Calculated properties

MgSbS₂Br in C2/m, no. 12 / HSE06 (remark: without LO-TO splitting) / highest zone-center phonon 352 cm⁻¹
Ti₃NbPd₈ in C2/m, no. 12 / r2SCAN (remark: doubtful: this method may have relaxed the cell to another structure than the given one; without LO-TO splitting) / highest zone-center phonon 258 cm⁻¹
SrLaAu₂P₂ in P3̄m1, no. 164 / PBEsol (remark: without LO-TO splitting) / highest zone-center phonon 261 cm⁻¹
SrAl₂Si₂O₈ in P3̄, no. 147, using the BaAl₂Si₂O₈ cell parameters / MACE-MPA-0 (machine-learned potential) (remark: without LO-TO splitting) / highest zone-center phonon 1108 cm⁻¹
rhombohedral CsGeBr₃ in R3m, no. 160 / PBEsol (remark: without LO-TO splitting) / highest zone-center phonon 95 cm⁻¹; vs expt.: highest zone-centre phonon = 160 cm⁻¹ (powder, unpolarised Raman)
GeSi5C2 in P3m1 / PBEsol (remark: without LO-TO splitting) / highest zone-center phonon 705 cm⁻¹
Gd₅In in P4/mmm, no. 123 / r2SCAN (remark: doubtful: it relaxed to a cell whose proportions differ from the given one's by over 8%; without LO-TO splitting) / highest zone-center phonon 127 cm⁻¹
fluorite-type AuAl₂ / PET-OMat-S (machine-learned potential) (remark: without LO-TO splitting) / highest zone-center phonon 231 cm⁻¹
Ga4PAsSb2 in R3m, at 3 GPa / PBEsol (remark: without LO-TO splitting) / highest zone-center phonon 361 cm⁻¹
eta-AuSn4 in Ccce, +0.8% uniaxial strain along [100] / r2SCAN (remark: without LO-TO splitting) / highest zone-center phonon 135 cm⁻¹
CN in Pnnm, no. 58, biaxially strained by -0.5% in the (010) plane / PBEsol (remark: without LO-TO splitting) / highest zone-center phonon 1345 cm⁻¹; vs expt.: unstrained CN (Pbca): highest zone-centre phonon = 2340 cm⁻¹ (20 K, Raman spectroscopy)
In₄PAsSb₂ in I4̄, no. 82 / PBEsol (remark: without LO-TO splitting) / highest zone-center phonon 298 cm⁻¹